We ran MS2 on NiSi (nickel silicide) in F-43m (at 12 gigapascals) and found that its calculated energy band gap is 0.00 eV. When NiSi (Pnma) at ambient pressure is measured, the band gap is 0 eV (metallic, no gap).
When Mo2TiNbN4 (molybdenum titanium niobium nitride) in Pmmm (keeping the Hf2TiNbN4 lattice) is calculated with rev-vdW-DF2, the N(E) within ~0.2 eV of EF is 0.671 states/eV per atom.
When SSeSn2 in Pmm2 (uniaxially strained by +1.5% along [001]) is calculated with DFT (PBE), the atomic volume is 27.1 Å3/atom.
When Al3As4N2Sb3 in P3m1 is calculated with DFT (PBEsol), the formation enthalpy is 0.06 eV/atom.
We ran PET-OMat-S (machine-learned potential) on TaNb3P4 in C2 and found that its atomic volume is 16.1 Å3/atom.
We ran DFT (PBEsol) on Pd12Sn3Sb in Pmm2 and found that its atomic volume is 15.8 Å3/atom.
We ran DFT (PBEsol) on wurtzite InN in P63mc and found that its isotropic shear modulus μ (Hill approximation) is 53.98 GPa, its modulus of elasticity (Hill average) is 143.0 GPa, its C11 is 214.9 GPa, its C12 is 107.1 GPa, its C13 is 88.86 GPa and its C33 is 222.6 GPa. In the lab, it shows a C12 of 104 GPa (wurtzite, 300 K). In the lab, InN (P63mc) shows a C11 of 225 GPa (film, grazing-incidence inelastic x-ray scattering), a C13 of 108 GPa (film, grazing-incidence inelastic x-ray scattering) and a C33 of 265 GPa (film, grazing-incidence inelastic x-ray scattering).
When GeN8Si2Sn3 in C2 (uniaxially strained by +1.6% along [010]) is calculated with WC, the electron effective mass m* is 0.19 m_0.